Computed values

SnAlMo<sub>6</sub> in Pm-3 by PET-MAD-S 1.6 (machine-learned potential) => bulk modulus 192 GPa
ordered Zr<sub>0.2</sub>Ti<sub>0.8</sub>N in R-3m by PET-OMat-S (machine-learned potential) => bulk modulus 263 GPa
Al<sub>2</sub>GaSb<sub>2</sub>As in Cm by SevenNet-l3i5 (machine-learned potential) => bulk modulus 51 GPa
2H-WTe2 in P63/mmc by LDA => bulk modulus 46 GPa
ordered Ba₀.₅Ca₀.₅TiO₃ in Fm3̄m, No. 225 by rigid-ion Morse (force field) => bulk modulus 168 GPa
AuGaPAs in Pmm2 by GGA-PBEsol => bulk modulus 82 GPa
Mn<sub>6</sub>TeSe<sub>5</sub> in R32 by MACE-MPA-0 (machine-learned potential) => bulk modulus 52 GPa
Cd<sub>4</sub>Mg<sub>2</sub>SeTe<sub>5</sub> in Pmm2 by GGA-PBEsol => bulk modulus 41 GPa
cubic SrVO3 in Pm-3m by GGA-PBEsol => bulk modulus 201 GPa
YAg<sub>2</sub> in Fd-3m by GGA-PBE => bulk modulus 77 GPa
rock-salt ZrN in Fm-3m by revPBE => bulk modulus 242 GPa [measured: bulk modulus 248 GPa]
ZnCd<sub>5</sub>S<sub>3</sub>Se<sub>3</sub> in P3m1 by r²SCAN => bulk modulus 58 GPa
In2AlAs2Sb in I-4m2 by PW91 => bulk modulus 49 GPa
Mo<sub>2</sub>HfN<sub>3</sub> in Cm by PET-MAD-S 1.6 (machine-learned potential) => bulk modulus 269 GPa
Ga4As3P in P-43m by r²SCAN => bulk modulus 76 GPa
Zr4GeP7 in Pm by PET-MAD-S 1.6 (machine-learned potential) => bulk modulus 122 GPa
Al<sub>2</sub>RhRu in P4/mmm by MACE-MPA-0 (machine-learned potential) => bulk modulus 204 GPa
ordered KCl<sub>0.75</sub>Br<sub>0.25</sub> in R-3m by PBE+D3 => bulk modulus 15 GPa
fcc Pd by r²SCAN => bulk modulus 185 GPa [measured: bulk modulus 195 GPa]
Cu in Fm-3m by GGA-PBE => bulk modulus 139 GPa [measured: bulk modulus 140 GPa (293 K, soft)]
ZrSi<sub>2</sub>O<sub>6</sub> in C2/c by rigid-ion Morse (force field) => bulk modulus 128 GPa
Li3SI in R3 by PET-MAD-S 1.6 (machine-learned potential) => bulk modulus 25 GPa
PtSi in Fm-3m by GGA-PBEsol => bulk modulus 185 GPa
rock salt CdO by GGA-PBEsol => bulk modulus 146 GPa [measured: bulk modulus 140 GPa]
TaN in P6<sub>3</sub>/mmc by r²SCAN => bulk modulus 349 GPa [measured: TaN (P-6m2): bulk modulus 369 GPa (powder, synchrotron XRD in a diamond anvil cell to 41 GPa)]
antifluorite Mg<sub>2</sub>Ge by r²SCAN => bulk modulus 57 GPa [measured: bulk modulus 54.6 GPa (single crystal, from measured single-crystal elastic constants)]
rock salt InN by GGA-PBE => bulk modulus 159 GPa [measured: bulk modulus 163 GPa (rock-salt, high-pressure phase, zero-pressure value, energy-dispersive XRD)]
ordered RuSi<sub>0.25</sub>Ge<sub>0.75</sub> in R3, lattice fixed to that of Co<sub>4</sub>SiGe<sub>3</sub> by SevenNet-l3i5 (machine-learned potential) => bulk modulus 379 GPa
CuNb in P6<sub>3</sub>/mmc by GGA-PBE => bulk modulus 150 GPa
ZnHgPb<sub>6</sub>Te<sub>8</sub> in P2/m by GFN1-xTB (tight binding) => bulk modulus 82 GPa
ordered In<sub>0.5</sub>Al<sub>0.5</sub>Sb in P3m1 by r²SCAN => bulk modulus 49 GPa
Sc<sub>3</sub>C<sub>2</sub>Cl in P-3m1 by GGA-PBEsol => bulk modulus 109 GPa